Computed values

When a substitutional P impurity at the C site in Si<sub>3</sub>C (R-3m) (1 of 8 replaced) is calculated with r²SCAN, the lattice parameter a is 3.489 Å, the c is 35.03 Å, the avg. dopant–NN distance (4 neighbors) is 2.331 Å and the per-atom volume change ΔV/V<sub>0</sub> is 3.878 %.
We ran PBEsol on Cu<sub>2</sub>NiSn (P2<sub>1</sub>/m) and found that its lattice parameter a is 4.581 Å, its cell parameter along the b axis is 4.288 Å, its c is 5.409 Å, its mass density is 9.518 g/cm^3, its average nearest-neighbor distance is 2.558 Å and its β (conventional cell) is 90.53 °.
We ran PBEsol on froodite (Bi<sub>2</sub>Pd) and found that its lattice parameter a is 12.71 Å, its cell parameter along the b axis is 4.255 Å, its c is 5.644 Å, its mass density is 11.70 g/cm^3, its average nearest-neighbor distance is 2.837 Å and its β (conventional cell) is 102.6 °. As measured, Bi2Pd (C2/m) has a = 12.75, b = 4.29, c = 5.67 Å (single crystal, single-crystal X-ray films, on the paper's own axes) and a density of 11.5 g/cm³ (froodite, synthetic, measured).
We ran LDA on VMoN2 (P63/mmc) and found that its lattice parameter a is 2.779 Å and its c is 10.75 Å.
When palladium ditelluride (Pa-3) is calculated with PBE, the lattice parameter a is 6.686 Å, the mass density is 8.037 g/cm^3, the average nearest-neighbor distance is 2.764 Å and the shortest nearest-neighbor distance is 2.764 Å. In the lab, PdTe2 (CdI2 type, P-3m1) shows a density of 8.29 g/cm³ (polycrystal).
We ran PBEsol on a substitutional F impurity at the O site (site 3 of 4) in HfTi<sub>3</sub>O<sub>8</sub> (P2) (6.25% F substitution) and found that its lattice parameter a is 4.654 Å, its cell parameter along the b axis is 5.560 Å, its c is 4.995 Å, its avg. dopant–NN distance (3 neighbors) is 2.136 Å and its per-atom volume change ΔV/V<sub>0</sub> is 1.210 %.
When Cd substituting for Ga in Cu2MnGaTe4 (I-4) (1 in 4) is calculated with PBEsol, the lattice parameter a is 5.963 Å, the c is 11.97 Å, the avg. dopant–NN distance (4 neighbors) is 2.780 Å and the per-atom volume change ΔV/V<sub>0</sub> is 0.697 %.
When Hf2TiC3 (P-3m1) is calculated with PBE, the lattice parameter a is 3.223 Å and the c is 7.859 Å.
We ran PBE+D3(BJ) on InSb<sub>3</sub>Te<sub>6</sub> (Cm) (remark: doubtful: the k-mesh, or the interpolation on it, may be too coarse) and found that its lattice parameter a is 7.430 Å and its cell parameter along the b axis is 4.270 Å.
When a substitutional Pd impurity at the Pt site (9-fold site) in NbPt<sub>2</sub>Al<sub>3</sub> (Pmc2<sub>1</sub>) (25% Pd substitution) is calculated with PBE, the lattice parameter a is 4.163 Å, the cell parameter along the b axis is 8.260 Å, the c is 5.478 Å, the avg. dopant–NN distance (9 neighbors) is 2.763 Å and the per-atom volume change ΔV/V<sub>0</sub> is 0.058 %.
When a substitutional As impurity at the Sn site (site 2 of 2) in AgCu<sub>2</sub>Sn (Amm2) (25% As substitution) is calculated with PBEsol, the lattice parameter a is 4.322 Å, the cell parameter along the b axis is 5.620 Å, the c is 10.02 Å, the avg. dopant–NN distance (12 neighbors) is 2.817 Å and the per-atom volume change ΔV/V<sub>0</sub> is -1.318 %.
We ran r²SCAN on NbMoAs2 (P-3m1) and found that its lattice parameter a is 6.750 Å and its c is 6.835 Å.
When Y substituting for Sr in BaSrO2 (R-3m) (1 in 7) is calculated with LDA, the lattice parameter a is 3.686 Å, the c is 18.32 Å, the avg. dopant–NN distance (6 neighbors) is 2.335 Å and the per-atom volume change ΔV/V<sub>0</sub> is -2.457 %.
We ran PBEsol on a substitutional N impurity at the O site (site 1 of 3) in zinc diselenite (Pbcn) (1 of 20 replaced) and found that its lattice parameter a is 6.832 Å, its cell parameter along the b axis is 10.46 Å, its c is 5.986 Å, its avg. dopant–NN distance (2 neighbors) is 1.824 Å and its per-atom volume change ΔV/V<sub>0</sub> is 0.157 %.
When Cs<sub>2</sub>ZrPAs (Immm) is calculated with PBE, the lattice parameter a is 5.174 Å, the cell parameter along the b axis is 5.330 Å, the c is 15.01 Å, the mass density is 3.715 g/cm^3, the average nearest-neighbor distance is 2.982 Å and the shortest nearest-neighbor distance is 2.587 Å.
When ZrTi<sub>3</sub>O<sub>8</sub> (Pm) is calculated with r²SCAN, the lattice parameter a is 6.040 Å, the cell parameter along the b axis is 3.799 Å and the c is 9.193 Å.
We ran PBE+D3(BJ) on Pb substituting for In in InGaSSe (R3m) (1 in 7) and found that its lattice parameter a is 3.843 Å, its c is 24.09 Å, its avg. dopant–NN distance (4 neighbors) is 2.975 Å and its per-atom volume change ΔV/V<sub>0</sub> is 1.855 %.
When a substitutional Ta impurity at the Nb site (site 1 of 3) in Hf<sub>2</sub>Nb<sub>3</sub>WN<sub>6</sub> (P3m1) (8.33% Ta substitution) is calculated with PBE, the lattice parameter a is 3.010 Å, the c is 16.77 Å, the avg. dopant–NN distance (6 neighbors) is 2.193 Å and the per-atom volume change ΔV/V<sub>0</sub> is 0.004 %.
When In<sub>3</sub>PAs<sub>2</sub> (Imm2) is calculated with r²SCAN, the lattice parameter a is 4.272 Å, the cell parameter along the b axis is 12.81 Å and the c is 6.035 Å.
We ran PBE on a substitutional B impurity at the C site in NbMo<sub>2</sub>CN<sub>2</sub> (P3m1) (1 of 4 replaced) and found that its lattice parameter a is 2.928 Å, its c is 8.576 Å, its avg. dopant–NN distance (6 neighbors) is 2.236 Å and its per-atom volume change ΔV/V<sub>0</sub> is 0.657 %.
We ran PBEsol on IrFe<sub>2</sub>Ni (P4/mmm) and found that its lattice parameter a is 2.988 Å, its c is 5.367 Å, its mass density is 12.56 g/cm^3, its average nearest-neighbor distance is 2.474 Å and its Ir–neighbour distance averaged over the 10 closest atoms is 2.589 Å.
When PdSeS (Pca2<sub>1</sub>) is calculated with rev-vdW-DF2 (remark: doubtful), the lattice parameter a is 7.392 Å.
We ran r²SCAN on LiMn<sub>2</sub>InTe<sub>4</sub> (I-42m) and found that its lattice parameter a is 6.386 Å and its c is 12.67 Å.
We ran PBEsol on BaTaSbO6 (P312) and found that its lattice parameter a is 5.373 Å and its c is 5.690 Å.